First-principles data

Calculations on Zr3Ge3N8 [R3, #146] with GGA-PBE yield an electron effective mass of 0.36 m_e.
With GGA-PBEsol, we obtain for an isolated sheet of PtSSe (both in-plane lattice constants changed by +1.2%) a mean distance to the nearest neighbour of 2.423 Å, a height between the outermost atoms of 2.645 Å, a shortest distance from Se to its first shell of neighbours of 2.487 Å and a longest distance from Se to its first shell of neighbours of 2.518 Å.
Calculations on InAlSb2 [P3m1, #156] (ε_biax = +1.2% in the (0001) plane) with HSE yield a calculated band gap of 0.68 eV.
With PET-OMAD-S (machine-learned potential), we obtain for GaAlPSb [Pm, #6] an energy relative to the Pmm2 order of -1.393 meV/atom.
With MACE-MPA-0 (machine-learned potential), we obtain for MgCo7O8 [P3m1, #156] (+0.75% [0001] uniaxial strain) (remark: not the ground state) a volume of 12.4 Å³/atom.
Experiment gives BaHoFe2O5 (Pmma) a volume of 12.94 Å³/atom (diffraction). With PBE+U, we obtain for BaHoFe2O5 [Pmma, #51] a volume of 13.4 Å³/atom.
With WC, we obtain for NaAgPdH4 [P4_2/mmc, #131] (remark: doubtful: it includes the strain energy of another functional's geometry) an energy relative to the I-4m2 order of 2.710 meV/atom.
With GGA-PBEsol, we obtain for Sc2Ni2SnS [R3m, #160] (ε_biax = -1% in the (0001) plane) a strain normal to the (0001) plane of 0.669 %.
With revPBE, we obtain for LiZnF3 [Cmcm, #63] a calculated smallest direct gap of 4.623 eV.
With WC, we obtain for a sheet of InGaSe2 (remark: doubtful) a hole mass (harmonic mean over directions) of 2.913 m_e.
With optB88-vdW, we obtain for GeSi2C2Sn [P3m1] a density of states within about 0.4 eV of the Fermi level of 0.102 states/eV per atom.
With PET-MAD-S 1.6+D3(BJ) (machine-learned potential), we obtain for LiOH [P4/nmm, #129] (uniaxially strained by -2.4% along [110], zero transverse strain) an energy relative to the unstrained cell of 1.400 meV/atom and a uniaxial stress, positive in tension of -2.257 GPa.
Experiment gives AgGaSeS (alloy, I-42d) a band gap of 2.33 eV (nanostructure, UV-vis absorption edge extrapolation). Calculations on AgGaSeS [I2_12_12_1, #24] with vdW-DF-cx yield a calculated band gap of 0.75 eV.
With GGA-PBEsol, we obtain for MgZnTe2 [R3m, #160] a volume of 30.6 Å³/atom.
With GFN1-xTB (tight binding), we obtain for AlB6As7 [Fmm2, #42] (remark: without LO-TO splitting) a highest zone-center phonon of 848 cm-1.
With PBE+D3(BJ), we obtain for ZrSn3S4Se4 [P3m1, #156] (ε_biax = +1.2% in the (0001) plane) a strain normal to the (0001) plane of -0.880 %.